Simulation summary

AlMoTiC [P-3m1], +3% biaxial strain in the (0001) plane, other dimensions held / PBE / calculated band gap 0.00 eV
FeNi3 [Pmmn] / PBE / theoretical density 8.677 g/cm³ / nearest-neighbor distance averaged over all atoms 2.488 Å / lattice parameter along the a axis 4.059 Å / cell length b 5.025 Å / c-axis lattice parameter 4.352 Å / shortest interatomic distance involving Ni 2.485 Å
WS2, sheet, -2% biaxial strain in its plane / PBEsol (remark: without LO-TO splitting) / highest Γ-point phonon frequency 451 1/cm
Ni2CoHfSi4 [Pm], +2% uniaxial strain along [100] / PBEsol / maximum first-shell Co–neighbour separation r_max 2.439 Å / mean transverse strain ε_trans -0.747 %
Al2InSc2N5 [I4/mmm], +2% uniaxial strain along [001] / optB88-vdW / calculated smallest direct gap 0.823 eV
ordered In0.75Ga0.25N [P3m1] / PBEsol (remark: without LO-TO splitting) / highest Γ-point phonon frequency 647 1/cm
TiSnPb2O6 [Amm2] / PBE (remark: without LO-TO splitting) / highest Γ-point phonon frequency 802 1/cm
AlTaTiC [P-6m2] / MACE-MPA-0 (machine-learned potential) / ΔE relative to the P-3m1 ordered structure (0% unlike pairs) 3.989 meV per atom
cubic perovskite TiBaO3, -1.2% uniaxial strain along [110] / rigid-ion Morse (force field) / average volume per atom 12.8 Å³ per atom [measured: unstrained TiBaO3 (Pm-3m): volume = 12.87 Å³/atom (diffraction)]
MnAs [Pnma] / PBEsol / N(E) within ~0.2 eV of EF 0.533 states/eV per atom / spin polarization ratio near the Fermi energy -44.21 % / largest on-site spin moment 1.668 μB [measured: MnAs (NiAs type, P63/mmc): ordered moment = 3.4 μB (for Mn)]
Zr2ScKO6 [Amm2] / HSE06+D3(BJ) / calculated smallest direct gap 5.572 eV
Hf3P2S3 [P-62m] / PBEsol / N(E) within ~0.2 eV of EF 0.153 states/eV per atom
ordered AlTe0.5Se0.5, sheet / PBE0@PBE (remark: doubtful) / electron affinity (EA) 3.10 eV
Bi2LaO4Cl [P4/mmm], on the lattice of YBi2O4Cl / PBEsol / calculated band gap 1.26 eV [measured: unstrained Bi2LaO4Cl (P21/c): band gap = 2.79 eV (powder, optical absorption edge)]
CoNiAl2 [P21], at 9 GPa / PET-OMat-S (machine-learned potential) / average volume per atom 11.6 Å³ per atom
ordered W0.5Mo0.5Se2, sheet, +1.5% uniaxial strain in its plane, at right angles to a shortest lattice vector / PBE (remark: without LO-TO splitting) / highest Γ-point phonon frequency 329 1/cm
MgFeF4 [Cmmm] / PET-OMat-S (machine-learned potential) / average volume per atom 12.1 Å³ per atom
SnSi3 [P-4m2] / PBE / calculated band gap 0.22 eV
orthorhombic PtSi [Pnma] / PET-OMAD-S (machine-learned potential) / Voigt–Reuss–Hill shear modulus 66.19 GPa / Hill Young's modulus EH 177.8 GPa
Ru2PbSrO6 [I-42m], +2% biaxial strain in the (110) plane / PBEsol / ε⊥ (normal to the (110) plane) -1.599 %
CuZn2AlSe4 [I-42m] / PBE / ΔEf -0.67 eV atom⁻¹
Mn2SbPSe6, sheet / revPBE / largest on-site spin moment 3.707 μB
NiAu2PtSi4 [Pm] / AM05 (remark: doubtful: it includes the strain energy of another functional's geometry) / ΔEf -0.29 eV atom⁻¹
ScGaAl2O6 [R3], +1.5% uniaxial strain along [0001], other dimensions held / PBEsol / CBM effective mass 0.44 m_0
YSc4InN6 [Cm], -1% biaxial strain in the (100) plane / PBEsol / average volume per atom 11.8 Å³ per atom
GaBNAs [P-6m2] / LDA / lowest optical phonon frequency at Γ (imaginary shown as negative) -130.3 1/cm
AlGaIn2Se6 [R3], +3% uniaxial strain along [0001] / PBE / strain energy 5.282 meV per atom / uniaxial stress (tension positive) 2.382 GPa
ordered Sn1.5Ge1.5N4 [P-6], +2% uniaxial strain along [1-100] / PET-OMAD-S+D3(BJ) (machine-learned potential) / average volume per atom 13.8 Å³ per atom
SnSi7 [P-43m], +0.5% uniaxial strain along [110] / GLLB-SC / calculated smallest direct gap 0.451 eV
Zr2O3S [Pmm2], +2% biaxial strain in the (001) plane / PBE / calculated smallest direct gap 1.942 eV
ordered Mg0.5Zn0.5O [P3m1] / SevenNet-l3i5 (machine-learned potential) (remark: without LO-TO splitting) / highest Γ-point phonon frequency 509 1/cm
SnMg2GeO6 [Cm], -1% biaxial strain in the (100) plane / PET-OMat-S (machine-learned potential) / average volume per atom 12.1 Å³ per atom